First-principles data

When NaSc(SeO3)2 (Pnma) is measured, the volume is 14.24 Å³/atom (298 K, diffraction). With rev-vdW-DF2, we obtain for NaSc(SeO₃)₂ (Pnma) a V/N of 14 A^3/atom.
When GdAg2 (I4/mmm) is measured, the volume is 21.84 Å³/atom (diffraction). With revPBE, we obtain for GdAg₂ (I4/mmm) a V/N of 23 A^3/atom.
In experiments on Ti3Au (Pm-3n), the volume is 16.54 Å³/atom (diffraction). Calculations on β-Ti₃Au (Pm3̄n) with HSE yield a V/N of 16 A^3/atom.
Measurements on Ca4PrO(BO3)3 (Cm) find a volume of 13.05 Å³/atom (296 K, diffraction). With B3LYP, we obtain for Ca₄PrO(BO₃)₃ (Cm) a V/N of 13 A^3/atom.